First-principles data

Al2AsP in P3m1 by HSE06@PBE => calculated smallest direct gap 2.596 eV
(110)-oriented Cs₂PtH₃F₃ surface in Fmm2, 9.3 Å film by HSE => calculated smallest direct gap 3.924 eV
ordered PbSe₀.₇₅Te₀.₂₅ in C2/m by GGA-PBEsol => calculated smallest direct gap 0.290 eV
WMoSe4 in Pmmn, sheet, 2 layers by HSE => calculated smallest direct gap 1.865 eV [experimental value: bulk WMoSe4 (alloy, P63/mmc): smallest direct gap = 1.56 eV (optical absorption at room temperature)]
InAl2Sb3 in P3m1, (11-20) surface, 8.8 Å film by GGA-PBE => calculated smallest direct gap 1.121 eV
ordered Sn₀.₅Ge₀.₅S₀.₅Se₀.₅ in Pmc2₁, 2D slab, 2 layers by HSE06@PBE => calculated smallest direct gap 1.866 eV
MgSnN₂ in P3m1 by LAK => calculated smallest direct gap 0.383 eV [experimental value: MgSnN2 (alloy, Fm-3m): band gap = 2.3 eV]
(100)-oriented rutile GeO₂ surface in P4₂/mnm, 4.4 Å film by GGA-PBEsol => calculated smallest direct gap 2.734 eV [experimental value: bulk GeO2 (rutile, P42/mnm): band gap = 4.68 eV (10 K, optical absorption)]
rock-salt LiCl in Fm-3m, (110) surface, 14.3 Å film by LAK => calculated smallest direct gap 5.829 eV [experimental value: bulk LiCl (Fm-3m): band gap = 9.5 eV (approximate, exciton absorption not clearly separated, optical absorption)]
GeAsSe in Pnna, 2D slab, 2 layers by r²SCAN => calculated smallest direct gap 2.141 eV
Al₂GaP₂As in P3m1 by HSE06+D3(BJ) => calculated smallest direct gap 2.447 eV
(010)-oriented ordered Sc₀.₅Al₀.₅N surface in Pna2₁, 10.3 Å film by HSE => calculated smallest direct gap 3.627 eV